{"compound": "AcCsSeTe", "space_group": "R3m", "method": "BEEF-vdW", "E_f [eV/atom]": -1.69}
{"compound": "O3PdSr", "space_group": "P6322", "method": "PBEsol", "E_f [eV/atom]": -1.58}
{"compound": "Ca3Ge2Mg3O2", "space_group": "Fmm2", "method": "PBEsol", "E_f [eV/atom]": -1.37}
{"compound": "BaGeInZn2", "space_group": "Imm2", "method": "optB88-vdW", "remark": "doubtful: it includes the strain energy of another functional's geometry", "E_f [eV/atom]": -0.39}
{"compound": "HgMg2S4Zn", "space_group": "R3m", "method": "PET-MAD-S 1.6+D3(BJ) (machine-learned potential)", "E_f [eV/atom]": -1.17}
{"compound": "GeHf3SiZr", "space_group": "C2", "method": "PBEsol", "E_f [eV/atom]": -0.77}
{"compound": "Al2In2P3Sb", "space_group": "Pmm2", "method": "PBEsol", "E_f [eV/atom]": -0.26}
{"compound": "AsLuScTe", "space_group": "R3m", "method": "PBEsol", "E_f [eV/atom]": -1.35}
{"compound": "PdPt2S5Te", "space_group": "Cm", "method": "HSE06+D3(BJ)", "E_f [eV/atom]": -0.46}
{"compound": "As4BC4Li", "space_group": "P-43m", "method": "LDA", "remark": "doubtful: it includes the strain energy of another functional's geometry", "E_f [eV/atom]": 1.31}
{"compound": "IrSi", "space_group": "P4/nmm", "measured": "IrSi (Pnma): formation enthalpy -129 kJ/mol", "method": "PBEsol", "E_f [eV/atom]": -0.52}
{"compound": "CrRh", "space_group": "P4/mmm", "method": "MACE-MPA-0 (machine-learned potential)", "E_f [eV/atom]": -0.05}
{"compound": "trigonal FeGa2S4", "method": "LDA", "E_f [eV/atom]": -0.73}
{"compound": "BaLaAl2O6", "space_group": "Fm-3m", "method": "HSE06", "E_f [eV/atom]": -2.89}
{"compound": "Al3GaN2P2", "space_group": "I4/mmm", "method": "PET-OMAD-S (machine-learned potential)", "E_f [eV/atom]": -0.14}
{"compound": "ordered Hg0.5Zn0.5O", "space_group": "R3m", "method": "PBEsol", "E_f [eV/atom]": -0.79}
{"compound": "ordered Sc0.5In0.5N", "space_group": "R-3m", "method": "PBEsol", "E_f [eV/atom]": -0.95}
{"compound": "ZrMoP", "space_group": "P-62m", "method": "rMS-RPBEl", "E_f [eV/atom]": -1.01}
{"compound": "Ga5AlAs4Sb2", "space_group": "P3m1", "method": "revTPSS", "remark": "doubtful: it includes the strain energy of another functional's geometry", "E_f [eV/atom]": -0.21}
{"compound": "SeTi2", "space_group": "P63/mmc", "method": "BEEF-vdW", "E_f [eV/atom]": -0.66}
{"compound": "LiMoOsAl", "space_group": "F-43m", "method": "PET-OMat-S (machine-learned potential)", "E_f [eV/atom]": -0.32}
{"compound": "SrMgSb", "space_group": "I4/mmm", "method": "TM", "E_f [eV/atom]": -0.78}
{"compound": "B4Ga3P7", "space_group": "R3m", "method": "PBEsol", "E_f [eV/atom]": -0.18}
{"compound": "CsF6RbS", "space_group": "P3m1", "method": "HSE06", "E_f [eV/atom]": -2.11}